Computed values

Sb2Sc3Te in #71 was studied in LDA, where its V/N equals 23.8 Å³/atom.
Ag2CdGeTe2Se2 in C2 was studied in PBEsol, where its V/N equals 28.3 Å³/atom.
Within r2SCAN, K2LiNaSSe in #25 is found to have a V/N of 25.3 Å³/atom.
Within optB86b-vdW, B31 nickel monosilicide is found to have a V/N of 12.1 Å³/atom. Measurements on it find a volume of 12.10 Å³/atom (diffraction).